Simulation summary

crystal; space group; system; theory; remark; result; observed
PtCoO2; R-3m; sheared by +2.25% between the [0001] and [11-20] axes; r2SCAN meta-GGA; -; "density of states within about 0.2 eV of the Fermi level 0.119 states/eV per atom; Drude plasma energy (mean over directions) 4.813 eV; resistivity times mean free path, ρλ (mean over directions) 22.32 10⁻¹⁶ Ω m²; energy relative to the unstrained cell 1.391 meV/atom; shear stress 1.938 GPa"; -
Na2TlInBr4; P2/m; +3% uniaxial strain along [100], other dimensions held; N12-SX; -; computed band gap 3.48 eV; -
CaAgSeCl; R-3m; -; MACE-MPA-0+D3(BJ) (machine-learned potential); -; lowest optical phonon at the zone centre (negative if imaginary) 46.04 cm⁻¹; -
CaBe2PAs; I4mm; -; HSE06 hybrid DFT; -; computed smallest direct gap 1.392 eV; -
stannite CuZn2InS4; I-42m; -; PET-OMAD-S (machine-learned potential); -; "mean lattice thermal conductivity at 300 K 14.16 W/(m K); lattice thermal conductivity across the c axis at 300 K 14.15 W/(m K); lattice thermal conductivity along the c axis at 300 K 14.18 W/(m K); mean lattice thermal conductivity at 300 K with a single isotope of each element 14.46 W/(m K)"; -
Ni3Sn2Pb; R32; -; HSE12; -; computed band gap 0.00 eV; -
HfTa3In8; I4/mmm; -; rev-vdW-DF2; doubtful: it includes the strain energy of another functional's geometry; formation energy 0.07 eV per atom; -
ScPdCoIn; F-43m; -; GAM; without LO-TO splitting; highest zone-center phonon frequency 238 cm⁻¹; -
Ba2LaRuO6; R-3; biaxially strained by +0.75% in the (0001) plane; HISS; "not the ground state; without LO-TO splitting"; highest zone-center phonon frequency 784 cm⁻¹; -
YScB4; Immm; -; DFT (PBEsol); -; formation energy -0.72 eV per atom; -
tetragonal platinous sulfide; -; -; WC; -; computed band gap 0.42 eV; optical gap 0.8 eV (298 K)
AlBN2; R3m; under 1.5 GPa pressure; TM; -; volume 8.1 Å³ per atom; -
PdCu2Sn2; P-6m2; -; r²SCAN+rVV10; -; density of states within about 0.2 eV of the Fermi level 0.253 states/eV per atom; -
SnSiO4; Cmmm; -; RPA@r²SCAN; -; formation energy -2.30 eV per atom; -
ordered Cd0.25Zn0.75Se0.25Te0.75; Amm2; biaxially strained by -0.5% in the (010) plane; DFT-LDA; -; volume 27.2 Å³ per atom; -
ordered CaGa1.5Al0.5; Cm; -; DFT (PBEsol); -; bulk modulus 55 GPa; -
AgCdInS3; Cm; -; PET-OMat-S (machine-learned potential); -; bulk modulus 51 GPa; -
Al6CuNi5; Immm; -; r2SCAN meta-GGA; -; bulk modulus 141 GPa; -
W2GaC; R3m; -; DFT (PBEsol); -; bulk modulus 214 GPa; -
1:2 ordered perovskite barium calcium tantalate; -; sheared by +3% between the [1-100] and [11-20] axes; HSE06 hybrid DFT; -; computed smallest direct gap 4.959 eV; -
MnFeNiGa; F-43m; at 2.5 GPa; DFT-LDA; -; net magnetic moment 1.00 μB per atom; MnFeNiGa (F-43m) at ambient pressure: saturation moment per atom 0.8625 μB (5 K, SQUID magnetometry)
BaYCuS3; Cmcm; sheared by +1.12% between the [001] and [010] axes; HSE06 hybrid DFT; -; computed band gap 2.15 eV; -
K2TiTeO6; Fm-3m; on the lattice of K2HfTeO6; LDA+U; without LO-TO splitting; highest zone-center phonon frequency 739 cm⁻¹; -
CaPd3B; P4mm; sheared by +4.5% between the [001] and [110] axes; HSE12s; -; "density of states within about 0.2 eV of the Fermi level 0.371 states/eV per atom; energy relative to the unstrained cell 0.718 meV/atom; shear stress 0.415 GPa"; -